DFT results

## trigonal Pt1 Se6 Sn1 Ti1 (space group P3m1)
r2SCAN+D3(BJ) results
average volume per atom: 23.2 Å^3/atom

## monoclinic C6H4Br2O2S (space group Pc), +1% biaxial strain in the (001) plane
PET-MAD-S 1.6+D3(BJ) (machine-learned potential) results
average volume per atom: 13.9 Å^3/atom

## orthorhombic C26H18N4Ni (space group Cmc21), at 4.5 GPa
r2SCAN+rVV10 results
average volume per atom: 7.7 Å^3/atom
experiment: C26H18N4Ni (Cmc21) at ambient pressure: volume = 9.38 Å³/atom (150 K, diffraction)

## orthorhombic Ba1 Na1 Te3 Y1 (space group Cmcm)
BLYP results
average volume per atom: 36.8 Å^3/atom